First-principles data

Compound, Space group, System, Theory, Result, expt.
ordered Al0.2Sc0.8N, I4/m, "(100) face, 6.9 Å film", r2SCAN meta-GGA, ionisation energy 3.74 eV, -
ZrTiN2Cl2, P2/m, "sheet, 2 layers", PBE+D3(BJ), ionisation energy 6.63 eV, -
TiO2, P6_222, "(10-11) face, 3.9 Å film", HSE06 hybrid DFT, theoretical lowest direct bandgap 4.275 eV, "bulk TiO2 (anatase, I41/amd): smallest direct gap = 3.98 eV (experiment quoted from earlier work)"
ordered GeTe0.5Se0.5, R3m, "(11-20) face, 10.1 Å film", DFT (PBEsol), surface energy σ 0.39 J m-2, -